monoclinic Ru1 S4 V1 (space group P2<sub>1</sub>/c), external pressure of 5 GPa by DFT-PBEsol -> volume 15.0 Å³ per atom
rock-salt InSb (space group Fm-3m), +1.5% biaxial strain in the (001) plane by rSCAN -> volume 28.7 Å³ per atom [expt.: unstrained InSb (F-43m): volume = 34.12 Å³/atom (diffraction)]
hexagonal TcN (technetium mononitride) (space group P6<sub>3</sub>/mmc) by DFT-r2SCAN -> volume 9.6 Å³ per atom
rhombohedral Co3 Se1 Sn2 Te1 (space group R3m), -1.5% (10-10) biaxial strain by PET-OMat-S (machine-learned potential) -> volume 17.6 Å³ per atom
hexagonal Ga1 Ti2 (space group P6<sub>3</sub>/mmc) by DFT-PBEsol -> volume 15.6 Å³ per atom [expt.: volume = 16.15 Å³/atom (diffraction)]
orthorhombic Ba4 O10 Ti3 (space group Cmce), external pressure of 3 GPa by PET-OMat-S (machine-learned potential) -> volume 14.0 Å³ per atom
tetragonal Ca2 Cl2 O2 Zn1 (space group I4/mmm) by DFT-r2SCAN -> volume 16.4 Å³ per atom
Zr3Ge3N8 (space group Imm2), -1% uniaxial strain along [001] by DFT-PBE -> volume 12.5 Å³ per atom
GeSiCSn (space group Cm), +1.5% biaxial strain in the (001) plane by DFT-PBEsol -> volume 18.3 Å³ per atom
orthorhombic C2 Mo1 Nb1 (space group Pmm2), +1% (001) biaxial strain by DFT-r2SCAN -> volume 11.1 Å³ per atom
L12 TiNi<sub>3</sub> by EAM (force field) -> volume 12.2 Å³ per atom [expt.: TiNi3 (P63/mmc): volume = 11.67 Å³/atom (diffraction)]
monoclinic Mg3 N2 O8 (space group P2<sub>1</sub>/c) by DFT-PBE -> volume 10.9 Å³ per atom